Simulation summary

r2SCAN+U run on Cd2V2O7 (C2/m) finished: calculated minimum direct band gap = 3.11 eV
hybrid DFT (HSE06) run on cubic NaBa2ReH6 (Fm-3m, #225) finished: calculated minimum direct band gap = 2.29 eV
hybrid DFT (HSE06) run on monoclinic Ra2SbSe (C2/m, #12) finished: calculated minimum direct band gap = 0.64 eV
r2SCAN+U run on monoclinic Na2CoO3 (C2/m, #12) finished: calculated minimum direct band gap = 1.56 eV
r2SCAN+rVV10 run on tetragonal LaAlN2 (P4/nmm, #129) finished: calculated minimum direct band gap = 0.81 eV
hybrid DFT (HSE06) run on monoclinic GeAs (C2/m) finished: calculated minimum direct band gap = 1.02 eV [measured: band gap 0.8 eV (monoclinic layered, single crystal, 77 K, scanning tunnelling spectroscopy)]
DFT (r2SCAN) run on tetragonal KMn2SbTe (I4mm, #107) finished: calculated minimum direct band gap = 1.12 eV
hybrid DFT (HSE06) run on orthorhombic HfSnSeS2 (Pnma, #62) finished: calculated minimum direct band gap = 1.38 eV
DFT (PBE) run on orthorhombic GeS (Pnma, #62) finished: calculated minimum direct band gap = 1.24 eV [measured: smallest direct gap 1.7 eV (single crystal, 20 K, photoreflectance)]
hybrid DFT (HSE06) run on cubic Cs2SBr6 (Fm-3m, #225) finished: calculated minimum direct band gap = 2.46 eV
r2SCAN+U run on monoclinic YFe2AsF4 (C2/m, #12) finished: calculated minimum direct band gap = 1.63 eV
r2SCAN0 run on Rb3LaBr6 (R3) finished: calculated minimum direct band gap = 6.85 eV, crystallographic density Dx = 3.32 g/cc, ΔE vs. competing phases = 39 meV/atom
hybrid DFT (HSE06) run on RbVCl6 (F-43m) finished: calculated minimum direct band gap = 1.93 eV
hybrid DFT (HSE06) run on monoclinic KSbS2 (C2/c, #15) finished: calculated minimum direct band gap = 2.33 eV [measured: band gap 1.67 eV (polycrystal, 300 K, database entry flagged as not calculated)]
hybrid DFT (HSE06) run on Cs3Au3As2 (Cmce) finished: calculated minimum direct band gap = 1.86 eV
hybrid DFT (HSE06) run on hexagonal ReCN (P63mc, #186) finished: calculated minimum direct band gap = 1.24 eV